Computed values

Crystal & Space group & Case & Method & Remark & Volume [Å³ per atom] & experiment \\
\hline
2H delafossite silver aluminate & - & - & SevenNet-l3i5+D3(BJ) (machine-learned potential) & - & 11.1 & volume 11.09 Å³/atom (diffraction) \\
CdHgTe2 & P3m1 & - & r²SCAN & - & 35.5 & - \\
Cl2I2MnNi & Cm & - & rev-vdW-DF2 & - & 25.7 & - \\
B1 indium nitride & - & -1.6% uniaxial strain parallel to [001] & PBEsol & - & 12.8 & unstrained InN (P63mc): volume 15.39 Å³/atom (diffraction) \\
Ga3PAs2 & Cm & +1.2% uniaxial strain along [001] & PBE+D3(BJ) & - & 22.4 & - \\
MoS4Te4W3 & Pm & +3% uniaxial strain parallel to [010] & r²SCAN+D3(BJ) & - & 22.5 & - \\
vanadium pentoxide & R-3m & - & PBE+U & - & 17.7 & V2O5 (Pmmn): volume 12.80 Å³/atom (292 K, diffraction) \\
ZrTi3Si4 & Cc & - & r²SCAN & - & 15.6 & - \\
C7GeSi8 & P3m1 & at 2 GPa & rev-vdW-DF2 & - & 11.7 & - \\
B2CoMnNi2 & Fmm2 & - & MACE-MPA-0 (machine-learned potential) & - & 8.8 & - \\
NiWO4 & P2/c & -0.75% uniaxial strain along [001] & PET-OMat-S (machine-learned potential) & - & 11.2 & unstrained NiWO4 (P2/c): volume 10.65 Å³/atom (diffraction) \\
WSeTe & Pm & - & PBE+D3(BJ) & - & 22.4 & - \\
Cd2FN & R-3m & +1.5% uniaxial strain parallel to [0001] & RPBE & - & 16.1 & - \\
L12 Ni3Pt & Pm-3m & - & PBE & - & 12.2 & - \\
HfS2Te2W & P-6m2 & -1% equibiaxial strain in (0001) & rev-vdW-DF2 & - & 23.2 & - \\
GeHf2O8Zr & C2/m & - & PBEsol & - & 10.4 & - \\
Cs4HfTiCl12 & R-3m & at 2 GPa & PET-OMat-S (machine-learned potential) & - & 29.1 & - \\
AgAu3 & Pmmn & - & PBEsol & - & 16.9 & - \\
O6Sr2TiZr & Amm2 & - & rigid-ion Morse (force field) & doubtful & 13.3 & - \\
AlCo6W & P-6m2 & - & PBE & - & 11.6 & - \\
alpha-manganese sulfide & - & - & PBEsol & not the ground state & 15.0 & volume 17.82 Å³/atom (diffraction) \\
B2 NbRu & Pm-3m & - & r²SCAN & - & 15.8 & volume 16.14 Å³/atom (diffraction) \\
O8Ti3W & C222 & +3% equibiaxial strain in (010) & PBEsol & - & 11.8 & - \\
half-Heusler ScNiBi & F-43m & -0.8% biaxial strain in the (001) plane & SevenNet-0 (machine-learned potential) & - & 20.2 & - \\